Simulation summary

CdS3Zn2 (space group Cmc21), ion: Mn2+, site: Zn / a hybrid's calculation of manganese's light (HSE06 ΔSCF on r2SCAN+U's structure, scaled to measurement) / Mn²⁺ emission energy: 2.14 eV
(010)-oriented AuNSr2 surface (space group Cmcm) / DFT (r2SCAN) / surface energy γ: 0.53 J m⁻²
AlMg4Pt2Si (space group P-6m2) / DFT (r2SCAN) / net spin moment: 0.00 μ_B/atom
In36Se17TcTe18 (space group P3m1) / r2SCAN+rVV10 / rigidity modulus: 16 GPa / Young's modulus (Y): 40 GPa
N5Sc3Zr2 (space group Immm) / DFT (r2SCAN) / net spin moment: 0.00 μ_B/atom
As2CaPt2Zr (space group P63/mmc) / DFT (r2SCAN) / net spin moment: 0.00 μ_B/atom
(011)-oriented Ag5Cd7K surface (space group Imm2) / RPA, on RPBE's structures (remark: relaxed again to a volume 10% larger than its try's) / adsorption energy of CO in the random phase approximation: 0.04 eV
Au (space group Fm-3m), (111) surface / RPBE / E_vac − EF: 4.99 eV [expt.: work function = 5.31 eV ((111) face)]
(116)-oriented bismuth oxytelluride surface (space group I4/mmm) / DFT (r2SCAN) / surface energy γ: 0.40 J m⁻²
Cd2PrSn (space group P4/mmm) / r2SCAN+rVV10 / bulk modulus: 63 GPa
Cs8Mg3Hg(SeO4)8·24H2O (space group P-1) / hybrid DFT (HSE06) / calculated band gap: 5.52 eV
Sc6Se5Te (space group C2/m) / DFT (r2SCAN) / ρ: 5.16 g/cc / ΔE vs. competing phases: 56 meV/atom / cohesive energy per atom: 4.96 eV/atom / density of states at the Fermi energy: 0.57 per eV per atom
(013)-oriented CeRhRu surface (space group Imma) / DFT (r2SCAN) / E_vac − EF: 3.23 eV
O6Si2Ti (space group C2/c) / hybrid DFT (HSE06) / volume per atom: 11.7 Å³/atom
alpha-bismuth trioxide / hybrid DFT (HSE06) / calculated minimum direct energy gap: 3.51 eV / calculated energy gap including spin-orbit interaction: 2.98 eV [expt.: band gap = 2.8 eV (α, monoclinic); Bi2O3 (β, tetragonal, P-421c): band gap = 2.58 eV]
InPt2Se3 (space group P-3m1) / r2SCAN+rVV10 / ΔEf: -0.51 eV/atom